Calculated properties

At the DFT-r2SCAN level, a zirconium dopant on a tantalum site (15-fold site) in Ta7Ir6 (R-3m) (1 in every 28 substituted) shows a D(E) averaged from about 0.4 eV below to about 0.4 eV above EF of 0.790 states/eV per atom.
According to PET-OMat-S (machine-learned potential), the (101) surface of CaPd4Sn2 (I4/mcm) (8.7 Å film) has a surface energy σ of 1.0 J/m².
According to DFT-r2SCAN, Au4SiSb11Se12 (Cm) has a D(E) averaged from about 0.4 eV below to about 0.4 eV above EF of 0.310 states/eV per atom.
According to DFT (LDA), ZrNb2Pt (Ama2) has a D(E) averaged from about 0.4 eV below to about 0.4 eV above EF of 0.832 states/eV per atom.
At the DFT-PBEsol level, a neutral missing silver atom in IrAgCu6 (P4/mmm) (supercell size: 32 atoms, reference: pure elements) shows a formation enthalpy of 1.5 eV.
According to DFT-r2SCAN, Au4C6Se3S3 (P1) (remark: doubtful) has a directionally averaged hole effective mass (harmonic mean) of 0.264 m₀.
According to r²SCAN+rVV10, Ge3As2P (C2/m) has a directionally averaged hole effective mass (harmonic mean) of 0.312 m₀.
When Nb2O5 (P2/m) is measured, the shear modulus is 58.5 GPa (polycrystal, 295 K, sonic resonance) and the Poisson's ratio is 0.32 (polycrystal, 295 K, sonic resonance). When Nb2O5 (phase not stated) is measured, the Young's modulus is 150 GPa (ceramic, 293 K, hot pressed, approximate value). At the DFT-PBEsol level, Nb2O5 (C2/m) shows a shear modulus (VRH average) of 23.32 GPa, an E_Hill of 62.16 GPa, a Poisson's ratio from the Hill-averaged bulk and shear moduli of 0.333, a polycrystalline longitudinal elastic wave velocity vl of 5.088 km/s, an aggregate shear-wave velocity VS of 2.546 km/s and an elastic-constant Debye temperature TD of 327.4 K.